Simulation summary

| Compound | Symmetry | Case | Method | Remark | Result | experiment |
|---|---|---|---|---|---|---|
| Cd3Mg2S4Se | R3m | - | HSE06 | - | mean atomic volume 25.0 A^3/atom | - |
| ScAg5Si | P4/mmm | - | r2SCAN | - | phonon contribution to the basal-plane electrical resistivity at room temperature 21.71 μΩ·cm; c-axis electron-phonon resistivity at room temperature 24.98 μΩ·cm; EPC constant λ 0.524; mean free path le of conduction electrons at room temperature 5.500 nm | - |
| SrSnSe2 | R-3m | - | HSE12 | - | theoretical direct gap Eg,dir 1.816 eV | - |
| FrNS3 | R3m | - | PBEsol | - | formation energy from the elements -0.02 eV atom⁻¹ | - |
| HgGaBr4 | P-1 | - | rVV10 | - | CBM effective mass 0.92 m0 | - |
| chalcopyrite ZnSiAs2 | I-42d | at 0.5 GPa | r2SCAN | - | lowest Γ-point phonon frequency excluding acoustic modes (imaginary reported as negative) 80.73 cm^-1; average ε∞ 10.95; orientationally averaged refractive index in the long-wavelength limit 3.308 | ZnSiAs2 (I-42d) at ambient pressure: electronic permittivity = 10.475 (along c), refractive index = 3.1 (experimental value quoted from a compilation) |
| Y2PtGa3 | Cm | - | PBEsol | - | lowest Γ-point phonon frequency excluding acoustic modes (imaginary reported as negative) 85.24 cm^-1; EPC constant λ 0.418; mean free path le of conduction electrons at room temperature 5.400 nm | - |
| Sc5AlN6 | Cmmm | - | PET-OMat-S (machine-learned potential) | without LO-TO splitting | maximum zone-center phonon frequency (no LO-TO splitting) 627 cm^-1 | - |
| Au6LiAg | Cmmm | ε_[010] = -1.5%, uniaxial | PBEsol | - | lowest Γ-point phonon frequency excluding acoustic modes (imaginary reported as negative) 54.08 cm^-1 | - |
| Zr2SSeTe2 | P3m1 | ε_[11-20] = +0.8%, uniaxial | r²SCAN+D3(BJ) | without LO-TO splitting | maximum zone-center phonon frequency (no LO-TO splitting) 310 cm^-1 | - |
| YTi3 | Cmcm | - | r2SCAN | - | room-temperature resistivity 90.7 μΩ·cm | - |
| Sc4Co | I4/m | +1% biaxial strain in the (100) plane | r2SCAN | - | lowest Γ-point phonon frequency excluding acoustic modes (imaginary reported as negative) 90.06 cm^-1 | - |
| TlNaCdO2 | C2/m | - | PBEsol | doubtful | reciprocal of the direction-averaged inverse hole effective mass 3.715 m0 | - |
| ScZnGaAl | Pmmm | - | PBEsol | - | formation energy from the elements -0.49 eV atom⁻¹ | - |
| Rh3PtAl4 | Pmmm | at 1.5 GPa | r2SCAN | without LO-TO splitting | maximum zone-center phonon frequency (no LO-TO splitting) 341 cm^-1 | - |
| TaTi3 | I4/mmm | - | r2SCAN | - | phonon contribution to the basal-plane electrical resistivity at room temperature 50.61 μΩ·cm; c-axis electron-phonon resistivity at room temperature 41.57 μΩ·cm; EPC constant λ 1.185; mean free path le of conduction electrons at room temperature 1.541 nm | - |
| HfTiZnIn | P4mm | - | HISS | without LO-TO splitting | maximum zone-center phonon frequency (no LO-TO splitting) 226 cm^-1 | - |
| PdCu | C2/m | - | PBEsol | without LO-TO splitting | maximum zone-center phonon frequency (no LO-TO splitting) 250 cm^-1 | - |
| NaSiH | P21/m | - | r2SCAN | - | mean distance between the Si site and its first-shell neighbors 1.546 angstrom | - |
| SrAlInSnO6 | R3 | (11-20) biaxial strain, ε = +1% | HSE06 | - | theoretical Eg 4.39 eV | - |
| Zr2Ru3In | P4/mmm | - | HSE06 | - | mean atomic volume 16.8 A^3/atom | - |
| Ta2Ti3Mn | R-3m | - | SevenNet-l3i5 (machine-learned potential) | without LO-TO splitting | maximum zone-center phonon frequency (no LO-TO splitting) 311 cm^-1 | - |
| Cd2SrS3 | Immm | - | PET-MAD-S 1.6 (machine-learned potential) | - | formation energy from the elements -1.30 eV atom⁻¹ | - |
| In4NP2As | Pmm2 | - | OFR2 | - | mean atomic volume 23.1 A^3/atom | - |
| D022 VNi3 | I4/mmm | +3.38% [100]/[001] shear strain | PET-OMat-S (machine-learned potential) | without LO-TO splitting | maximum zone-center phonon frequency (no LO-TO splitting) 270 cm^-1 | - |
| cubic antiperovskite Mg3NSb | - | at a pressure of 2 GPa | PBEsol | - | lowest Γ-point phonon frequency excluding acoustic modes (imaginary reported as negative) 161.0 cm^-1; average κL at room temperature 9.283 W m-1 K-1; mean κ_lat of the monoisotopic crystal at room temperature 9.552 W m-1 K-1 | - |
| SrCaSn2O6 | Imm2 | - | HSE06 | - | mean atomic volume 12.9 A^3/atom | - |
| NaScTe2 | R-3m | - | PET-OMat-S (machine-learned potential) | - | formation energy from the elements -1.19 eV atom⁻¹ | - |
| half-Heusler NbIrSn | - | - | PBEsol | - | formation energy from the elements -0.53 eV atom⁻¹ | - |
| TiNbAl4 | F-43m | - | TM | - | mean atomic volume 15.6 A^3/atom | - |
| Y6Al5InO18 | Cm | - | MACE-MPA-0 (machine-learned potential) | - | mean atomic volume 12.4 A^3/atom | - |
| Pb3SrNb2O9 | P-3m1 | - | LDA | - | formation energy from the elements -2.54 eV atom⁻¹ | - |